Crystal, Space group, System, Theory, Result, experiment
PbZnF6, R-3, -, HSE06, calculated direct band gap 4.13 eV, -
Sc5Tl3, "P63/mcm, No. 193", -, PBE, mass density 7.16 g/cm^3; E_coh 3.60 eV per atom; total density of states (TDOS) at E_F 1.26 per eV per atom, -
CaMg2N2, P-3m1, -, r2SCANh, magnetic moment per atom 0.0 μB per atom, -
KBeAs, P-6m2, -, HSE06, calculated VBM–CBM gap 1.7 eV, -
LuSF, P4/nmm, -, r2SCANh, mean atomic volume 15 Å³ per atom, LuSF (R-3m): volume = 18.72 Å³/atom (diffraction)
NaBiO2, "Cc, No. 9", -, r2SCAN+rVV10, mean atomic volume 15 Å³ per atom, NaBiO2 (C2/c): volume = 15.60 Å³/atom (diffraction)
CdAlGeN3, "Cc, No. 9", -, HSEsol, calculated VBM–CBM gap 2.7 eV, -
silver indium ditelluride, "I-42d, No. 122", -, HSE06+D3, calculated VBM–CBM gap 1.1 eV, "band gap = 0.95 eV (300 K, thermal gap)"
AmIn, "P4/mmm, No. 123", -, r2SCAN, magnetic moment per atom 0.0 μB per atom, -
K2TaCl6, Fm-3m, -, PBE, magnetic moment per atom 0.1 μB per atom, -
C15 CePt2, -, -, PBE, mass density 15.02 g/cm^3; energy above the convex hull of competing phases 35 meV atom⁻¹; E_coh 6.15 eV per atom; total density of states (TDOS) at E_F 2.13 per eV per atom, -
K2BaSrAs2, "P21/m, No. 11", -, r2SCAN+rVV10, mean atomic volume 35 Å³ per atom, -
Li4BiS2Cl3, "R-3m, No. 166", -, r2SCAN+D4, mass density 3.59 g/cm^3; energy above the convex hull of competing phases 24 meV atom⁻¹, -
CaPt6B4, "P-3m1, No. 164", -, r2SCAN, mass density 12.23 g/cm^3; E_coh 5.99 eV per atom; total density of states (TDOS) at E_F 0.28 per eV per atom, -
V4Os3Si, "Im-3m, No. 229", non-spin-polarized, r2SCAN, compression modulus 274 GPa, -
K3BiCo2W2O12, P42/nnm, -, r2SCAN+U, mean atomic volume 12 Å³ per atom, -
NaAgMnTe2, Fdd2, -, r2SCAN, site magnetic moment (max.) 4.33 Bohr magnetons; magnetic polarization J 0.00 T; FM stabilisation energy against the most favourable competing order -70 meV per magnetic atom, -
ZrPdAuSi2, "I-4m2, No. 119", -, PBE, shear modulus 48 GPa; Young's modulus of elasticity 130 GPa, -
CoPt5Ge, "P4/mmm, No. 123", -, PBE, site magnetic moment (max.) 2.22 Bohr magnetons; magnetic polarization J 0.00 T; absolute DOS spin polarization at E_F 0.0 %; FM stabilisation energy against the most favourable competing order -51 meV per magnetic atom, -
K4Ag3O4, I4/mmm, -, r2SCAN, formation energy from the elements -0.8 eV per atom, -
2H-molybdenum(IV) sulfide, -, -, HSE06, calculated direct band gap 2.12 eV, -
CsNaThF6, "Amm2, No. 38", -, HSE06, calculated VBM–CBM gap 7.2 eV, -
Mg2TiC2, P-3m1, -, r2SCAN, mean atomic volume 14 Å³ per atom, -
simple cubic barium bismuth oxide, -, -, HSE06, formation energy from the elements -1.7 eV per atom, -
HgSc2F8, C2/m, -, HSE06, calculated direct band gap 5.57 eV, -
LiBO2, C2/c, -, HSE06, calculated direct band gap 8.02 eV, LiBO2 (P21/c): optical gap = 7.56 eV (vacuum-UV transmission cutoff)
RbCu4Se4, "Cmmm, No. 65", -, r2SCAN, mass density 4.90 g/cm^3; energy above the convex hull of competing phases 7 meV atom⁻¹; E_coh 3.38 eV per atom; total density of states (TDOS) at E_F 0.49 per eV per atom, -
ThCoGa, "P-62m, No. 189", non-spin-polarized, r2SCAN, mass density 10.77 g/cm^3; E_coh 4.95 eV per atom; total density of states (TDOS) at E_F 0.662 per eV per atom, -
LaFe3Si, "P4/nmm, No. 129", -, PBE, mass density 6.55 g/cm^3; energy above the convex hull of competing phases 56 meV atom⁻¹; E_coh 5.00 eV per atom; total density of states (TDOS) at E_F 0.81 per eV per atom, -
Cs2BeCoO4, "F-43m, No. 216", -, r2SCAN, magnetic polarization J 0.00 T, -
TlAgTe, "Pnma, No. 62", -, r2SCAN, mass density 8.55 g/cm^3; energy above the convex hull of competing phases -12 meV atom⁻¹; E_coh 2.67 eV per atom, -
Li2CdCl4, "P21/m, No. 11", compare: mixture, PBEsol, electronic band gap from the PBE functional revised for solids (PBEsol) 3.92 eV, -